Calculated properties

Calculations on Lu substituting for Zr in ZrO2 (P42/nmc) (1 in 8) with DFT-HSE06 yield a calculated largest Eg near the Fermi energy of 5.367 eV, a calculated ε(lowest unoccupied) − ε(highest occupied) of 0.000 eV, a net spin magnetization integrated over the cell of 1 Bohr magnetons and a maximum atom-resolved spin moment of 0.069 Bohr magnetons. Experiment gives undoped ZrO2 (tetragonal, P42/nmc) a band gap of 5.8 eV.
Calculations on orthorhombic PdS2 with r2SCAN+rVV10 yield a mean atomic volume of 19.1 Å3/atom. Experiment gives it a volume of 18.99 Å³/atom (diffraction).
Calculations on substitutional Cl on the S site (site 7 of 8) in NbW3S8 (No. 6) (site fraction 1/32) with DFT-r2SCAN yield an average DOS within approximately ±0.4 eV of the Fermi level of 0.216 states/eV per atom.
Calculations on HfScMn4Al8 (No. 123) with DFT-PBEsol yield a density of 5.313 g/cm^3, a mean nearest-neighbour (NN) spacing of 2.561 Å, a cell parameter a of 6.377 Å, a cell parameter along the c axis of 5.065 Å, an average bond length from Sc to its 4 closest atoms of 2.713 Å and an average bond length from Hf to its 4 closest atoms of 2.701 Å.
Calculations on a (110)-oriented Nb2MoZn surface (No. 123) (slab thickness = 11.5 Å) with DFT-r2SCAN yield an E_vac − EF of 4.70 eV.
With DFT-HSE06, we obtain for V4Co3Ru (No. 229) a total magnetic moment per atom of 0.89 μB per atom.
With r2SCAN0, we obtain for F substituting for O (site 2 of 2) in LiBiZr2O6 (R3) (8.33% F) a calculated ε(lowest unoccupied) − ε(highest occupied) of 2.326 eV, a net spin magnetization integrated over the cell of 1 Bohr magnetons and a maximum atom-resolved spin moment of 0.201 Bohr magnetons.
Calculations on Si substituting for As (9-fold site) in CaRh6As4 (P-6m2) (1 in 12) with DFT-PBEsol yield an average DOS within approximately ±0.4 eV of the Fermi level of 0.456 states/eV per atom.
Calculations on IrAl5 (No. 140) with r2SCAN+SOC yield an average DOS within approximately ±0.4 eV of the Fermi level of 0.273 states/eV per atom.
Calculations on a (100)-oriented KNaMoO2F4 surface (No. 129) (slab thickness = 12.0 Å) with DFT-PBEsol (remark: doubtful: the cells may differ in a second way, such as a distortion that only some of them made, so their differences needn't come from the stated change) yield an IP of 7.06 eV.
With DFT-r2SCAN, we obtain for SrAcO2I (I4mm) an E_form of -3.13 eV per atom.
Calculations on an isolated sheet of ordered SnS0.5Se0.5 (No. 26) (4 ML) with DFT (LDA) (remark: doubtful) yield an IP of 4.74 eV.